First-principles data

MgO; PBEsol0; calculated energy band gap 7.43 eV [experiment: band gap = 8.0 eV (NaCl type)]
ordered Si₀.₅Ge₀.₅S₂ (No. 164), SL with (m, n) = (1, 1); DD-RSH-CAM; calculated energy band gap 1.86 eV
YHf₂N₃ (No. 164); revTPSS; calculated energy band gap 0.00 eV
Ti₃Te₂Se (No. 155); hybrid DFT (HSE06); calculated energy band gap 0.00 eV
TaNbPt₂Se₆Te₂ (No. 156), SL with (m, n) = (1, 1); M11-L; calculated energy band gap 0.00 eV
IrSeF (No. 156); HSE06+D3; calculated energy band gap 2.23 eV
MoCoNi3 (Cm); hybrid DFT (HSE06); calculated energy band gap 0.00 eV
Pb₂Sn₂TeSSe₂ (No. 8), SL with (m, n) = (2, 2); rev-vdW-DF2; calculated energy band gap 0.37 eV
Sr₂CaMgCd₂Sb₂As₂ (No. 8); DFT (r2SCAN); calculated energy band gap 0.70 eV
TaTiSi₄ (No. 22), SL with (m, n) = (1, 1); r2SCAN+D3(BJ)+SOC; calculated energy band gap 0.00 eV
YCoFeGe₂ (No. 119); LAK; calculated energy band gap 0.00 eV
VCuAl (No. 129); rSCAN; calculated energy band gap 0.00 eV
Hg3ZnS2Te2 (P3m1); DFT (PBEsol); calculated energy band gap 0.00 eV
Zn₂TaN₃ (No. 36); DD-PBE0; calculated energy band gap 3.37 eV [experiment: Zn2TaN3 (alloy, P63mc): band gap = 2.4 eV (film, UV-Vis absorption)]
LaPdGe2Si (I4mm); hybrid DFT (HSE06); calculated energy band gap 0.00 eV
ZnPd3 (P63/mmc); DFT (r2SCAN); calculated energy band gap 0.00 eV
BaHOCl (No. 186); r2SCAN50; calculated energy band gap 9.26 eV
La2Pd2Ga4SiGe (Pmm2), 1 + 1 superlattice; DFT (PBEsol); calculated energy band gap 0.00 eV
LuKF4 (P4/mmm); HSE03; calculated energy band gap 8.18 eV
La₂Pd₄Sb₂AsP (No. 115), SL with (m, n) = (1, 1); OFR2; calculated energy band gap 0.00 eV
SnTeSe (P3m1), 1 + 1 superlattice; DFT (LDA); calculated energy band gap 0.00 eV
Hf₃Pt₂Ni (No. 11); DFT (PBEsol); calculated energy band gap 0.00 eV
VMoGe4 (Cmme), 2 + 2 superlattice; DFT (PBEsol); calculated energy band gap 0.00 eV
Rh₂PtTi₂Al₂ (No. 11), SL with (m, n) = (2, 2); MS2; calculated energy band gap 0.19 eV